First-principles data

* CsPbBiF6 (P312): PET-MAD-S 1.6 (machine-learned potential) elastic tensor component C44 8.27 GPa, Poisson's ratio (Voigt–Reuss–Hill average) 0.371, longitudinal wave speed c_L in a polycrystal 2.256 km/s, transverse elastic wave velocity in the polycrystal 1.022 km/s, θ_D^el 117.9 K
* In2AlP2As (I-4m2): GFN1-xTB (tight binding) elastic tensor component C44 26.19 GPa, Poisson's ratio (Voigt–Reuss–Hill average) 0.347, empirically estimated Vickers hardness 3.389 GPa, longitudinal wave speed c_L in a polycrystal 4.664 km/s, transverse elastic wave velocity in the polycrystal 2.259 km/s, θ_D^el 259.3 K
* Ti3Al (P63/mmc): DFT (PBEsol) elastic tensor component C44 58.50 GPa, Poisson's ratio (Voigt–Reuss–Hill average) 0.289, longitudinal wave speed c_L in a polycrystal 6.767 km/s, transverse elastic wave velocity in the polycrystal 3.688 km/s, θ_D^el 485.1 K [lab value: C44 = 64.1 GPa (single crystal, rectangular parallelepiped resonance), Poisson's ratio = 0.31 (polycrystal, 298 K), Debye temperature = 495 K (polycrystal, calorimetric, specific heat)]
* Zr3Ti3Ge2As (#189): MACE-MPA-0 (machine-learned potential) elastic tensor component C44 109.9 GPa, Poisson's ratio (Voigt–Reuss–Hill average) 0.258, longitudinal wave speed c_L in a polycrystal 6.281 km/s, transverse elastic wave velocity in the polycrystal 3.587 km/s, θ_D^el 454.3 K
* LaSnSbO6 (#149): PET-MAD-S 1.6 (machine-learned potential) elastic tensor component C44 61.81 GPa, Poisson's ratio (Voigt–Reuss–Hill average) 0.305, longitudinal wave speed c_L in a polycrystal 5.885 km/s, transverse elastic wave velocity in the polycrystal 3.117 km/s, θ_D^el 427.2 K
* Cd2In2O5 (R3m): MACE-MPA-0 (machine-learned potential) elastic tensor component C44 23.87 GPa, Poisson's ratio (Voigt–Reuss–Hill average) 0.396, longitudinal wave speed c_L in a polycrystal 4.853 km/s, transverse elastic wave velocity in the polycrystal 2.016 km/s, θ_D^el 273.3 K
* CsBeP (#129): PET-OMat-S+D3(BJ) (machine-learned potential) elastic tensor component C44 18.52 GPa, Poisson's ratio (Voigt–Reuss–Hill average) 0.179, longitudinal wave speed c_L in a polycrystal 3.519 km/s, transverse elastic wave velocity in the polycrystal 2.200 km/s, θ_D^el 252.8 K
* KNaTl2Si2 (#99): PET-OMat-S (machine-learned potential) elastic tensor component C44 6.07 GPa, Poisson's ratio (Voigt–Reuss–Hill average) 0.352, longitudinal wave speed c_L in a polycrystal 2.593 km/s, transverse elastic wave velocity in the polycrystal 1.238 km/s, θ_D^el 134.6 K
* PdAlSn (#216): rev-vdW-DF2 elastic tensor component C44 32.28 GPa, Poisson's ratio (Voigt–Reuss–Hill average) 0.360, longitudinal wave speed c_L in a polycrystal 4.371 km/s, transverse elastic wave velocity in the polycrystal 2.046 km/s, θ_D^el 253.6 K
* Hg3ZnS3Se (#156): MACE-MPA-0 (machine-learned potential) elastic tensor component C44 12.46 GPa, Poisson's ratio (Voigt–Reuss–Hill average) 0.361, longitudinal wave speed c_L in a polycrystal 3.152 km/s, transverse elastic wave velocity in the polycrystal 1.472 km/s, θ_D^el 166.3 K
* YOs (#194): MACE-MPA-0 (machine-learned potential) elastic tensor component C44 25.58 GPa, Poisson's ratio (Voigt–Reuss–Hill average) 0.336, longitudinal wave speed c_L in a polycrystal 4.126 km/s, transverse elastic wave velocity in the polycrystal 2.051 km/s, θ_D^el 237.8 K
* LiZrPtGa (#216): DFT (PBEsol) elastic tensor component C44 103.6 GPa, Poisson's ratio (Voigt–Reuss–Hill average) 0.290, longitudinal wave speed c_L in a polycrystal 4.924 km/s, transverse elastic wave velocity in the polycrystal 2.679 km/s, θ_D^el 357.5 K
* CdAlBiTe (#160): DFT (PBEsol) elastic tensor component C44 16.02 GPa, Poisson's ratio (Voigt–Reuss–Hill average) 0.309, longitudinal wave speed c_L in a polycrystal 3.324 km/s, transverse elastic wave velocity in the polycrystal 1.748 km/s, θ_D^el 181.5 K
* Sc6YInO12 (#148): MACE-MPA-0 (machine-learned potential) elastic tensor component C44 72.63 GPa, Poisson's ratio (Voigt–Reuss–Hill average) 0.309, longitudinal wave speed c_L in a polycrystal 7.681 km/s, transverse elastic wave velocity in the polycrystal 4.035 km/s, θ_D^el 573.7 K
* Mg3Cd3S4Se2 (#99): PET-OMat-S (machine-learned potential) elastic tensor component C44 35.76 GPa, Poisson's ratio (Voigt–Reuss–Hill average) 0.263, longitudinal wave speed c_L in a polycrystal 4.935 km/s, transverse elastic wave velocity in the polycrystal 2.800 km/s, θ_D^el 339.0 K
* Cs3NaMo2O8 (#164): PET-OMAD-S (machine-learned potential) elastic tensor component C44 8.88 GPa, Poisson's ratio (Voigt–Reuss–Hill average) 0.293, longitudinal wave speed c_L in a polycrystal 3.074 km/s, transverse elastic wave velocity in the polycrystal 1.664 km/s, θ_D^el 203.6 K